Relaxed structures from a DFT study of C on In's site in InP (F-43m)

They can include metastable forms and reference structures, such as a clean host or a free molecule. Learned potentials proposed many of the starting structures, and made any amorphous part.

A periodic cell (CIn26P27, charge -1), relaxed in r2SCAN+rVV10 with forces of up to 0.31 eV/Å left:
54
Lattice="-8.8286 0 8.8286 0 8.8286 8.8286 -8.8286 8.8286 0" pbc="T T T"
In -0.028 2.834 2.848
In -6.005 8.808 2.83
In -2.963 5.894 2.941
P -4.427 4.407 4.408
P -7.392 7.34 4.4
P -10.338 10.265 4.395
In -2.947 2.945 5.884
In -5.895 5.892 5.873
In -8.851 8.828 5.877
In -2.853 8.791 5.985
P -10.322 7.338 7.341
P -13.265 10.271 7.328
P -7.367 4.413 7.354
P -4.422 7.335 7.377
P -7.369 10.285 7.353
P -10.303 13.253 7.365
In -5.986 2.837 8.81
In -8.845 5.889 8.82
In -11.785 8.829 8.811
In -5.899 8.825 8.831
In -8.841 11.768 8.823
C -8.832 17.651 8.828
In -2.867 11.661 8.857
In -11.694 14.796 8.894
P -16.543 9.992 9.944
P -10.023 16.511 9.994
P -10.311 4.413 10.299
P -13.261 7.344 10.273
P -7.365 7.336 10.303
P -10.314 10.288 10.295
P -4.42 10.263 10.322
P -13.278 13.193 10.271
P -7.376 13.251 10.285
In -8.903 14.795 11.673
In -11.711 17.542 11.688
In -8.837 8.828 11.766
In -11.803 11.76 11.783
In -5.906 11.771 11.76
In -14.723 14.667 11.773
P -10.288 7.336 13.245
P -13.251 10.231 13.244
P -7.344 10.264 13.248
P -16.225 13.192 13.218
P -13.259 16.149 13.238
P -10.286 13.191 13.262
In -14.712 11.76 14.694
In -11.796 14.667 14.702
In -8.811 11.665 14.796
In -17.605 14.793 14.8
In -14.8 17.551 14.786
P -13.232 13.188 16.212
P -9.968 9.985 16.527
P -16.493 16.511 16.469
In -14.817 14.799 17.591

A periodic cell (CIn26P27, charge -1), relaxed in r2SCAN+rVV10 with forces of up to 0.21 eV/Å left:
54
Lattice="-8.8286 0 8.8286 0 8.8286 8.8286 -8.8286 8.8286 0" pbc="T T T"
In -2.785 2.784 0.068
In -0.046 2.782 2.784
In -5.846 2.996 2.884
P -4.365 4.446 4.37
P -7.38 7.335 4.355
P -10.328 10.24 4.366
In -2.867 2.995 5.834
In -5.839 5.944 5.828
In -8.809 8.831 5.847
In -5.881 0.051 5.89
In -8.788 2.892 5.936
In -0.014 6.017 6.008
In -2.782 8.787 6.012
P -7.302 4.457 7.295
P -10.287 7.353 7.329
P -7.346 10.282 7.35
P -13.175 10.355 7.295
P -4.366 7.323 7.385
P -10.306 13.28 7.396
C -8.398 0.33 8.429
In -5.904 2.918 8.764
In -8.774 5.91 8.776
In -14.823 6.013 8.84
In -5.848 8.829 8.813
In -11.737 8.874 8.777
In -8.803 11.79 8.81
In -11.761 14.725 8.989
P -16.389 10.078 9.793
P -10.21 16.298 10.188
P -10.25 4.438 10.261
P -13.201 7.388 10.252
P -7.325 7.351 10.295
P -4.377 10.244 10.34
P -10.282 10.316 10.29
P -13.299 13.171 10.335
P -7.388 13.285 10.311
In -14.827 8.812 11.617
In -11.734 5.921 11.733
In -8.772 8.873 11.744
In -8.985 14.738 11.748
In -11.79 11.735 11.805
In -14.762 14.657 11.806
In -11.77 17.463 11.763
P -10.246 7.382 13.206
P -7.301 10.352 13.198
P -13.237 10.208 13.26
P -16.271 13.187 13.258
P -10.315 13.174 13.306
P -13.296 16.113 13.301
In -14.69 11.769 14.701
In -11.796 14.658 14.759
P -13.238 13.186 16.277
P -9.815 10.039 16.438
P -16.354 16.662 16.366

A periodic cell (CIn26P27, atomic moments summing to 0.5 μB), relaxed in r2SCAN+rVV10 with forces of up to 0.29 eV/Å left:
54
Lattice="-8.8286 0 8.8286 0 8.8286 8.8286 -8.8286 8.8286 0" pbc="T T T"
In -2.856 2.848 0.032
In -5.966 8.796 2.842
In -0.024 2.849 2.852
In -2.944 5.885 2.94
P -4.409 4.405 4.407
P -7.365 7.347 4.405
P -10.302 10.274 4.406
In -2.933 2.946 5.875
In -5.878 5.886 5.869
In -8.827 8.823 5.884
In -8.785 2.847 5.958
In -2.85 8.79 5.964
P -10.3 7.337 7.338
P -13.23 10.277 7.337
P -7.347 10.287 7.343
P -7.354 4.417 7.35
P -4.413 7.345 7.361
P -10.282 13.235 7.355
In -5.963 2.847 8.783
In -8.825 5.895 8.818
In -11.754 8.823 8.811
In -5.892 8.822 8.822
In -8.822 11.753 8.815
In -11.688 14.785 8.83
C -8.818 17.631 8.825
P -16.512 9.983 9.954
P -10.006 16.5 9.992
P -10.29 4.416 10.291
P -13.23 7.347 10.276
P -7.346 7.338 10.297
P -10.293 10.286 10.29
P -4.415 10.275 10.301
P -13.246 13.21 10.262
P -7.359 13.234 10.279
In -8.836 14.785 11.679
In -11.696 17.622 11.687
In -8.821 8.822 11.753
In -11.775 11.764 11.766
In -5.882 11.775 11.761
In -14.699 14.684 11.765
P -10.28 7.344 13.232
P -13.232 10.248 13.232
P -7.341 10.275 13.229
P -16.198 13.211 13.222
P -10.269 13.208 13.241
P -13.236 16.174 13.23
In -14.694 11.762 14.692
In -11.773 14.684 14.692
In -17.63 14.786 14.782
In -14.776 17.622 14.773
P -13.222 13.208 16.199
P -9.96 9.976 16.516
P -16.472 16.5 16.467
In -14.783 14.786 17.631

A periodic cell (CIn26P27, charge +1), relaxed in HSE06:
54
Lattice="-8.8286 0 8.8286 0 8.8286 8.8286 -8.8286 8.8286 0" pbc="T T T"
In -2.867 2.873 0.048
In -5.951 5.955 0.036
In -2.872 0.057 2.872
In -0.046 2.874 2.869
In -5.883 2.951 2.946
In -2.947 5.886 2.95
In -8.797 5.956 2.877
In -5.956 8.803 2.872
P -4.413 4.41 4.416
P -7.358 7.36 4.424
P -10.287 10.292 4.434
In -2.944 2.951 5.884
In -5.88 5.886 5.88
In -8.822 8.824 5.909
In -5.957 0.056 5.957
In -8.786 2.875 5.959
In -0.033 5.957 5.952
In -2.871 8.803 5.957
P -10.311 7.344 7.347
P -7.345 10.308 7.346
P -7.364 4.429 7.363
P -4.423 7.363 7.358
P -13.222 10.29 7.369
P -10.289 13.228 7.365
In -5.961 2.873 8.779
In -8.828 5.914 8.828
In -2.877 5.956 8.789
In -11.748 8.824 8.835
In -5.909 8.826 8.823
In -8.827 11.75 8.83
C -8.824 17.624 8.833
P -16.503 9.989 9.98
P -9.996 16.499 9.992
P -10.292 4.43 10.295
P -7.345 7.345 10.313
P -13.232 7.361 10.301
P -10.31 10.308 10.312
P -4.432 10.292 10.29
P -13.244 13.242 10.269
P -7.364 13.229 10.295
In -8.833 8.826 11.749
In -11.785 11.791 11.78
In -14.696 14.709 11.788
P -10.297 7.362 13.235
P -13.242 10.276 13.244
P -7.367 10.293 13.227
P -16.213 13.241 13.243
P -10.273 13.243 13.244
P -13.242 16.227 13.244
In -14.702 11.791 14.704
In -11.79 14.71 14.698
P -13.241 13.242 16.217
P -9.979 9.987 16.509
P -16.49 16.499 16.495

A periodic cell (CIn26P27, net moment 1 μB), relaxed in HSE06 with forces of up to 0.17 eV/Å left:
54
Lattice="-8.8286 0 8.8286 0 8.8286 8.8286 -8.8286 8.8286 0" pbc="T T T"
In -2.807 2.835 0.059
In -0.05 2.833 2.808
In -5.828 2.992 2.862
P -4.372 4.437 4.377
P -7.378 7.331 4.353
P -10.31 10.242 4.357
In -2.853 2.993 5.827
In -5.829 5.954 5.831
In -8.801 8.832 5.847
In -5.886 0.082 5.892
In -8.749 2.908 5.91
P -7.3 4.461 7.301
P -10.285 7.352 7.317
P -13.162 10.345 7.3
P -7.343 10.284 7.349
P -4.352 7.33 7.388
P -10.298 13.285 7.393
C -8.42 0.347 8.436
In -5.898 2.914 8.741
In -8.775 5.921 8.778
In -5.848 8.83 8.809
In -11.718 8.865 8.782
In -8.799 11.79 8.807
In -14.792 6.003 8.859
In -11.774 14.701 8.972
P -16.405 10.071 9.835
P -10.25 16.228 10.243
P -10.251 4.448 10.258
P -7.315 7.349 10.294
P -13.189 7.386 10.259
P -4.357 10.243 10.317
P -10.281 10.326 10.29
P -13.316 13.151 10.335
P -7.384 13.288 10.306
In -14.793 8.791 11.639
In -11.739 5.909 11.743
In -8.777 8.865 11.728
In -11.796 11.729 11.805
In -14.759 14.659 11.809
In -8.967 14.709 11.769
In -11.776 17.485 11.775
P -10.252 7.384 13.199
P -7.299 10.346 13.177
P -13.249 10.218 13.26
P -16.26 13.194 13.261
P -10.323 13.156 13.318
P -13.316 16.126 13.32
In -14.697 11.77 14.706
In -8.856 6 14.798
In -11.635 8.784 14.803
In -11.801 14.661 14.758
P -13.251 13.199 16.266
P -9.841 10.057 16.426
P -16.376 16.635 16.383

A periodic cell (CIn26P27, charge -2, net moment 1 μB), relaxed in HSE06:
54
Lattice="-8.8286 0 8.8286 0 8.8286 8.8286 -8.8286 8.8286 0" pbc="T T T"
In -2.833 2.82 0.043
P -7.371 7.409 4.336
P -4.462 4.406 4.377
P -10.271 10.347 4.367
In -3.014 2.889 5.84
In -5.989 5.864 5.821
In -11.69 5.836 5.86
In -0.047 5.942 5.935
In -2.95 8.797 5.91
In -8.836 8.856 5.853
In -8.747 2.721 6.025
P -4.501 7.318 7.305
P -7.349 10.323 7.337
P -10.36 13.194 7.302
P -7.343 4.369 7.396
P -10.27 7.369 7.366
P -13.283 10.299 7.385
C -0.639 8.334 8.397
In -8.819 5.876 8.843
In -2.992 5.867 8.759
In -5.901 8.83 8.82
In -11.767 8.859 8.833
In -8.834 11.807 8.811
In -14.72 11.747 8.959
P -10.234 16.377 9.838
P -16.313 10.268 10.205
P -7.318 13.299 10.209
P -10.272 4.399 10.336
P -7.331 7.339 10.33
P -13.294 7.413 10.282
P -10.262 10.303 10.317
P -4.438 10.29 10.316
P -13.195 13.261 10.352
In -8.833 14.844 11.581
In -11.838 5.892 11.703
In -14.753 8.988 11.709
In -11.645 17.645 11.655
In -8.809 8.825 11.813
In -17.504 11.812 11.784
In -11.697 11.805 11.824
In -5.961 11.764 11.753
In -14.627 14.769 11.841
P -10.353 7.331 13.206
P -7.255 10.177 13.312
P -13.2 10.326 13.275
P -10.134 13.205 13.271
P -16.133 13.33 13.331
P -13.099 16.231 13.252
In -14.638 11.83 14.758
In -14.763 17.397 14.966
P -13.13 13.237 16.25
P -10.153 9.855 16.445
P -16.81 16.459 16.451
In -14.812 14.962 17.453

A periodic cell (CIn26P27, charge -3), relaxed in HSE06:
54
Lattice="-8.8286 0 8.8286 0 8.8286 8.8286 -8.8286 8.8286 0" pbc="T T T"
In -2.876 2.857 0.038
P -7.363 7.399 4.327
P -4.453 4.402 4.378
P -10.268 10.342 4.358
In -5.99 5.849 5.819
In -8.826 8.851 5.844
In -2.979 2.908 5.857
In -2.971 8.773 5.88
P -4.511 7.306 7.307
P -10.261 7.351 7.348
P -13.261 10.26 7.342
P -7.346 10.333 7.325
P -10.312 13.236 7.284
P -7.338 4.343 7.392
C -0.802 8.429 8.499
In -3 5.837 8.755
In -8.809 5.864 8.838
In -5.912 8.83 8.818
In -11.755 8.851 8.831
In -8.824 11.833 8.812
In -14.704 11.683 8.925
P -10.356 16.404 9.879
P -16.307 10.232 10.187
P -7.284 13.344 10.166
P -10.267 4.394 10.337
P -7.331 7.331 10.336
P -13.268 7.378 10.265
P -10.232 10.29 10.308
P -4.488 10.331 10.315
P -13.203 13.206 10.326
In -8.825 14.872 11.527
In -11.802 5.904 11.729
In -2.885 8.862 11.663
In -14.728 8.958 11.679
In -8.797 8.826 11.847
In -17.484 11.795 11.767
In -11.675 11.791 11.81
In -6.013 11.786 11.773
In -14.614 14.728 11.819
P -13.2 10.317 13.247
P -10.091 13.187 13.246
P -13.085 16.205 13.21
P -10.302 7.305 13.254
P -16.141 13.329 13.31
P -7.218 10.135 13.362
In -11.668 14.641 14.649
In -14.633 11.836 14.725
In -8.752 11.496 14.884
In -17.525 14.895 14.892
In -14.765 17.233 15.037
P -13.118 13.229 16.218
P -10.286 9.876 16.455
P -16.905 16.664 16.674
In -14.81 15.055 17.307

A periodic cell (CIn26P27, charge -1, net moment 2 μB), relaxed in HSE06 with forces of up to 0.23 eV/Å left:
54
Lattice="-8.8286 0 8.8286 0 8.8286 8.8286 -8.8286 8.8286 0" pbc="T T T"
In -5.945 5.936 0.05
C -8.478 8.459 0.392
In -0.074 2.832 2.848
In -8.841 5.943 2.928
In -5.961 8.822 2.919
In -5.879 2.912 3.004
In -2.918 5.891 3.002
P -10.332 10.283 4.443
P -4.419 4.42 4.46
P -7.358 7.344 4.466
In -8.844 8.832 5.916
In -11.776 11.786 5.929
In -5.881 5.891 5.958
In -0.014 6.032 6.032
P -7.423 4.407 7.356
P -10.345 7.356 7.363
P -4.404 7.413 7.375
P -13.258 10.287 7.379
P -7.375 10.325 7.371
P -10.303 13.265 7.408
In -6.026 2.837 8.805
In -8.864 5.896 8.846
In -2.851 6.035 8.869
In -11.79 8.832 8.868
In -5.901 8.858 8.854
In -8.835 11.787 8.874
P -16.467 9.904 10.06
P -9.898 16.459 10.095
P -13.323 13.278 10.232
P -10.353 4.404 10.286
P -7.4 7.384 10.311
P -10.337 10.327 10.338
P -4.404 10.328 10.297
P -13.237 7.344 10.355
P -7.349 13.226 10.364
In -2.866 8.81 11.675
In -11.86 11.842 11.743
In -5.926 5.898 11.785
In -8.855 8.859 11.812
P -13.335 10.347 13.203
P -16.307 13.276 13.216
P -10.371 13.314 13.204
P -13.322 16.274 13.22
P -10.334 7.415 13.31
P -7.414 10.331 13.31
In -14.795 11.84 14.679
In -8.986 11.788 14.741
In -11.864 14.782 14.674
In -6.028 8.819 14.846
In -11.789 8.981 14.754
P -13.333 13.313 16.167
P -10.243 10.251 16.297
P -16.424 16.451 16.641
In -11.801 11.784 17.553

A periodic cell (CIn26P27, charge -1), relaxed in HSE06 with forces of up to 0.13 eV/Å left:
54
Lattice="-8.8286 0 8.8286 0 8.8286 8.8286 -8.8286 8.8286 0" pbc="T T T"
In -5.906 5.908 0.112
C -8.357 8.313 0.527
In -0.055 2.824 2.811
In -5.865 2.894 3.014
In -8.769 5.908 2.971
In -2.892 5.868 3.018
In -5.924 8.776 2.954
P -10.332 10.291 4.421
P -4.411 4.405 4.468
P -7.336 7.334 4.508
In -8.854 8.842 5.906
In -11.774 11.769 5.934
In -5.862 5.87 5.984
P -7.438 4.4 7.35
P -10.352 7.368 7.357
P -4.401 7.428 7.365
P -13.288 10.292 7.378
P -7.383 10.336 7.36
P -10.318 13.274 7.393
In -6.072 2.825 8.823
In -8.872 5.9 8.836
In -5.911 8.861 8.839
In -2.851 6.054 8.862
In -11.803 8.843 8.854
In -8.851 11.799 8.858
P -16.416 9.811 10.121
P -13.337 13.294 10.211
P -9.819 16.381 10.155
P -10.355 4.398 10.271
P -7.413 7.398 10.297
P -10.348 10.336 10.325
P -4.411 10.345 10.266
P -13.198 7.332 10.374
P -7.335 13.192 10.373
In -2.862 8.85 11.63
In -11.875 11.855 11.719
In -5.938 5.909 11.771
In -8.87 8.863 11.8
P -13.351 10.37 13.185
P -16.324 13.294 13.203
P -10.404 13.35 13.178
P -13.343 16.31 13.197
P -10.343 7.428 13.311
P -7.443 10.348 13.298
In -11.802 9.018 14.736
In -9.03 11.82 14.718
In -14.816 11.854 14.663
In -11.88 14.824 14.657
In -8.846 6.053 14.861
In -6.081 8.852 14.85
P -13.356 13.347 16.135
P -10.273 10.291 16.263
P -16.381 16.381 16.727
In -11.818 11.816 17.509

A periodic cell (CIn26P27, charge +1), relaxed in DD-RSH-CAM:
54
Lattice="-8.8286 0 8.8286 0 8.8286 8.8286 -8.8286 8.8286 0" pbc="T T T"
In -2.864 2.87 0.044
In -5.953 5.957 0.033
In -2.87 0.054 2.87
In -0.042 2.871 2.866
In -5.883 2.951 2.945
In -2.947 5.886 2.949
In -8.801 5.958 2.875
In -5.959 8.807 2.87
P -4.413 4.41 4.416
P -7.357 7.361 4.422
P -10.287 10.292 4.434
In -2.944 2.95 5.884
In -5.88 5.887 5.88
In -8.822 8.824 5.908
In -5.958 0.053 5.958
In -8.789 2.872 5.962
In -0.03 5.959 5.954
In -2.868 8.807 5.96
P -10.312 7.343 7.346
P -7.344 10.309 7.346
P -7.364 4.429 7.363
P -4.422 7.364 7.358
P -13.223 10.29 7.369
P -10.289 13.23 7.365
In -5.964 2.87 8.783
In -8.828 5.913 8.829
In -2.875 5.958 8.793
In -11.748 8.824 8.835
In -5.909 8.825 8.823
In -8.827 11.749 8.83
C -8.824 17.623 8.833
P -16.505 9.987 9.977
P -9.995 16.501 9.99
P -10.292 4.429 10.294
P -7.344 7.344 10.314
P -13.233 7.361 10.301
P -10.311 10.309 10.313
P -4.431 10.292 10.289
P -13.244 13.242 10.267
P -7.364 13.231 10.295
In -8.833 8.826 11.749
In -11.786 11.791 11.781
In -14.695 14.708 11.789
P -10.297 7.362 13.236
P -13.242 10.274 13.244
P -7.368 10.293 13.227
P -16.215 13.241 13.243
P -10.271 13.243 13.244
P -13.242 16.23 13.244
In -14.701 11.792 14.703
In -11.791 14.709 14.697
P -13.241 13.242 16.22
P -9.977 9.985 16.512
P -16.491 16.501 16.496

A periodic cell (CIn26P27, net moment 1 μB), relaxed in DD-RSH-CAM:
54
Lattice="-8.8286 0 8.8286 0 8.8286 8.8286 -8.8286 8.8286 0" pbc="T T T"
In -2.804 2.833 0.057
In -0.048 2.831 2.805
In -5.828 2.993 2.859
P -7.379 7.331 4.349
P -4.373 4.437 4.377
P -10.311 10.241 4.354
In -2.85 2.994 5.826
In -5.829 5.956 5.83
In -8.8 8.832 5.846
In -5.888 0.081 5.894
In -8.752 2.904 5.915
P -7.299 4.461 7.299
P -10.285 7.352 7.315
P -13.161 10.347 7.299
P -7.341 10.285 7.347
P -4.349 7.329 7.389
P -10.298 13.288 7.394
C -8.424 0.342 8.44
In -5.901 2.91 8.743
In -8.774 5.921 8.777
In -5.846 8.83 8.808
In -11.718 8.866 8.782
In -8.798 11.791 8.806
In -14.793 6.006 8.857
In -11.772 14.703 8.977
P -16.409 10.067 9.836
P -10.238 16.24 10.231
P -10.251 4.45 10.258
P -7.313 7.35 10.294
P -13.189 7.387 10.258
P -4.354 10.242 10.318
P -10.281 10.328 10.29
P -13.318 13.15 10.335
P -7.386 13.291 10.306
In -14.795 8.794 11.637
In -11.739 5.908 11.743
In -8.776 8.866 11.728
In -11.797 11.728 11.806
In -14.762 14.656 11.811
In -8.972 14.711 11.766
In -11.773 17.48 11.772
P -10.252 7.385 13.198
P -7.298 10.348 13.176
P -13.25 10.213 13.261
P -16.266 13.193 13.262
P -10.322 13.155 13.32
P -13.317 16.124 13.321
In -14.696 11.771 14.705
In -8.854 6.002 14.8
In -11.632 8.786 14.806
In -11.803 14.659 14.76
P -13.252 13.198 16.272
P -9.843 10.053 16.431
P -16.379 16.635 16.386

A periodic cell (CIn26P27, charge -2, net moment 1 μB), relaxed in DD-RSH-CAM:
54
Lattice="-8.8286 0 8.8286 0 8.8286 8.8286 -8.8286 8.8286 0" pbc="T T T"
In -2.833 2.818 0.043
In -11.644 8.815 2.829
P -7.373 7.409 4.33
P -4.464 4.406 4.375
P -10.269 10.349 4.364
In -3.016 2.887 5.839
In -5.993 5.863 5.819
In -11.687 5.833 5.86
In -0.042 5.946 5.939
In -2.947 8.8 5.912
In -8.836 8.856 5.851
P -4.503 7.318 7.303
P -7.349 10.324 7.335
P -10.36 13.194 7.299
P -7.345 4.365 7.396
P -10.272 7.37 7.366
P -13.289 10.297 7.384
C -0.637 8.338 8.4
In -8.82 5.875 8.842
In -2.99 5.869 8.76
In -5.901 8.831 8.821
In -11.771 8.859 8.834
In -8.832 11.809 8.812
In -14.725 11.742 8.963
P -10.231 16.385 9.842
P -16.331 10.252 10.188
P -7.314 13.307 10.204
P -10.272 4.397 10.337
P -7.331 7.338 10.331
P -13.301 7.412 10.28
P -10.263 10.303 10.317
P -4.439 10.291 10.32
P -13.195 13.26 10.352
In -8.84 14.845 11.578
In -11.839 5.892 11.701
In -14.759 8.992 11.703
In -8.807 8.826 11.816
In -17.499 11.809 11.78
In -11.694 11.807 11.828
In -5.966 11.765 11.752
In -14.625 14.772 11.844
P -10.353 7.33 13.207
P -7.247 10.173 13.317
P -13.201 10.325 13.273
P -10.126 13.206 13.274
P -16.133 13.33 13.331
P -13.096 16.234 13.258
In -14.635 11.832 14.761
In -8.749 11.544 14.853
In -14.762 17.387 14.968
P -13.124 13.237 16.254
P -10.148 9.86 16.452
P -16.805 16.468 16.458
In -14.81 14.962 17.44

A periodic cell (CIn26P27, charge -3), relaxed in DD-RSH-CAM with forces of up to 0.12 eV/Å left:
54
Lattice="-8.8286 0 8.8286 0 8.8286 8.8286 -8.8286 8.8286 0" pbc="T T T"
In -2.873 2.857 0.039
P -7.362 7.401 4.322
P -4.453 4.402 4.377
P -10.266 10.346 4.357
In -5.992 5.848 5.817
In -8.827 8.851 5.843
In -2.98 2.907 5.858
In -2.969 8.772 5.882
P -4.513 7.306 7.306
P -10.264 7.351 7.349
P -13.268 10.257 7.338
P -7.347 10.335 7.324
P -10.308 13.24 7.278
P -7.336 4.342 7.393
C -0.799 8.428 8.498
In -2.998 5.837 8.754
In -8.809 5.863 8.838
In -5.913 8.831 8.819
In -11.759 8.852 8.831
In -8.825 11.835 8.812
In -14.708 11.677 8.928
P -10.354 16.409 9.878
P -16.324 10.219 10.173
P -7.283 13.348 10.165
P -10.266 4.394 10.34
P -7.332 7.331 10.338
P -13.275 7.374 10.263
P -10.231 10.289 10.308
P -4.49 10.335 10.317
P -13.203 13.205 10.326
In -8.829 14.876 11.525
In -11.802 5.906 11.73
In -2.885 8.864 11.664
In -14.732 8.963 11.674
In -17.479 11.791 11.763
In -11.671 11.794 11.813
In -6.018 11.788 11.774
In -14.612 14.729 11.82
In -8.796 8.827 11.85
P -13.2 10.317 13.247
P -10.079 13.187 13.247
P -13.086 16.209 13.216
P -10.298 7.301 13.258
P -16.141 13.328 13.308
P -7.214 10.135 13.367
In -11.665 14.637 14.647
In -14.632 11.837 14.726
In -8.753 11.492 14.889
In -17.515 14.897 14.893
In -14.772 17.231 15.035
P -13.118 13.232 16.223
P -10.283 9.875 16.458
P -16.902 16.667 16.677
In -14.815 15.051 17.306

A periodic cell (CIn26P27, charge -1, net moment 2 μB), relaxed in DD-RSH-CAM with forces of up to 0.16 eV/Å left:
54
Lattice="-8.8286 0 8.8286 0 8.8286 8.8286 -8.8286 8.8286 0" pbc="T T T"
In -5.947 5.937 0.048
C -8.48 8.458 0.39
In -0.069 2.829 2.844
In -8.843 5.945 2.926
In -5.965 8.828 2.915
In -5.878 2.91 3.005
In -2.916 5.891 3.003
P -10.33 10.284 4.442
P -4.418 4.421 4.461
P -7.356 7.344 4.465
In -8.842 8.83 5.915
In -11.775 11.786 5.929
In -5.881 5.892 5.959
In -0.01 6.034 6.033
P -7.423 4.405 7.355
P -10.345 7.354 7.363
P -4.401 7.414 7.374
P -13.259 10.287 7.38
P -7.374 10.326 7.371
P -10.303 13.267 7.408
In -6.031 2.834 8.809
In -8.864 5.893 8.847
In -2.85 6.036 8.872
In -11.79 8.831 8.869
In -5.9 8.857 8.854
In -8.835 11.787 8.875
P -16.473 9.905 10.054
P -9.899 16.46 10.092
P -13.325 13.279 10.227
P -10.354 4.401 10.285
P -7.4 7.384 10.312
P -10.338 10.328 10.339
P -4.402 10.33 10.295
P -13.239 7.344 10.357
P -7.348 13.225 10.366
In -2.864 8.812 11.672
In -11.863 11.843 11.742
In -5.927 5.895 11.785
In -8.855 8.857 11.814
P -13.335 10.346 13.203
P -16.313 13.277 13.215
P -10.371 13.314 13.204
P -13.324 16.278 13.218
P -10.335 7.416 13.314
P -7.416 10.332 13.312
In -14.797 11.841 14.676
In -8.992 11.785 14.745
In -11.866 14.782 14.673
In -6.031 8.819 14.848
In -11.784 8.988 14.758
P -13.334 13.313 16.166
P -10.23 10.239 16.31
P -16.427 16.452 16.64
In -11.797 11.781 17.547

A periodic cell (CIn26P27, charge -1), relaxed in DD-RSH-CAM with forces of up to 0.22 eV/Å left:
54
Lattice="-8.8286 0 8.8286 0 8.8286 8.8286 -8.8286 8.8286 0" pbc="T T T"
In -5.901 5.903 0.123
C -8.349 8.304 0.535
In -0.053 2.823 2.805
In -5.863 2.896 3.016
In -8.757 5.903 2.977
In -2.89 5.868 3.019
In -5.918 8.77 2.96
P -10.337 10.292 4.416
P -4.412 4.41 4.468
P -7.334 7.336 4.513
In -8.858 8.846 5.903
In -11.774 11.771 5.933
In -5.861 5.87 5.986
P -7.44 4.402 7.347
P -10.352 7.371 7.357
P -4.401 7.432 7.364
P -13.292 10.295 7.373
P -7.388 10.335 7.362
P -10.32 13.281 7.391
In -6.078 2.825 8.824
In -8.872 5.9 8.836
In -5.913 8.861 8.84
In -2.856 6.059 8.868
In -11.805 8.847 8.85
In -8.854 11.803 8.855
P -16.414 9.804 10.123
P -13.341 13.293 10.205
P -9.814 16.376 10.157
P -10.357 4.4 10.269
P -7.412 7.395 10.3
P -10.347 10.336 10.321
P -4.415 10.351 10.262
P -13.192 7.335 10.375
P -7.334 13.189 10.373
In -2.868 8.845 11.621
In -11.875 11.855 11.711
In -5.938 5.904 11.772
In -8.87 8.863 11.799
P -13.351 10.377 13.186
P -16.331 13.292 13.2
P -10.409 13.351 13.176
P -13.346 16.315 13.195
P -10.344 7.431 13.311
P -7.446 10.354 13.295
In -11.798 9.021 14.74
In -9.032 11.817 14.72
In -14.824 11.854 14.663
In -11.881 14.828 14.657
In -6.089 8.848 14.845
In -8.841 6.057 14.858
P -13.358 13.348 16.131
P -10.25 10.271 16.285
P -16.38 16.377 16.73
In -11.815 11.814 17.507

A periodic cell (CIn26P27, atomic moments summing to 0.5 μB), relaxed in r2SCAN+rVV10 with forces of up to 0.21 eV/Å left:
54
Lattice="-8.8286 0 8.8286 0 8.8286 8.8286 -8.8286 8.8286 0" pbc="T T T"
In -5.91 5.892 0.086
C -8.464 8.406 0.398
In -2.832 0.027 2.845
In -0.048 2.805 2.843
In -8.757 5.887 2.938
In -5.921 8.758 2.92
In -5.836 2.864 3.001
In -2.882 5.83 2.999
P -4.383 4.366 4.46
P -7.31 7.297 4.474
P -10.271 10.244 4.455
In -8.793 8.777 5.927
In -11.745 11.733 5.921
In -6.009 0.042 6.015
In -5.84 5.834 5.958
In -8.86 14.804 6.014
P -7.404 4.365 7.341
P -10.305 7.313 7.366
P -4.376 7.377 7.354
P -13.214 10.248 7.399
P -7.33 10.279 7.369
P -10.269 13.196 7.403
In -6.005 2.809 8.78
In -8.826 5.852 8.846
In -5.872 8.798 8.849
In -11.658 14.806 8.81
In -11.743 8.777 8.878
In -8.795 11.723 8.873
P -16.433 9.841 10.064
P -9.851 16.387 10.104
P -13.287 13.251 10.218
P -10.323 4.36 10.272
P -7.367 7.338 10.309
P -10.303 10.282 10.339
P -4.383 10.294 10.268
P -13.196 7.297 10.362
P -7.312 13.163 10.361
In -11.829 11.803 11.722
In -8.825 8.802 11.802
In -14.716 14.698 11.783
P -13.324 10.324 13.175
P -16.277 13.252 13.217
P -10.362 13.311 13.171
P -13.293 16.271 13.218
P -10.319 7.375 13.294
P -7.407 10.306 13.284
In -11.779 8.949 14.719
In -14.771 11.803 14.675
In -8.979 11.776 14.711
In -11.834 14.773 14.671
P -13.327 13.309 16.146
P -10.248 10.238 16.255
P -16.402 16.393 16.654
In -11.787 11.773 17.531
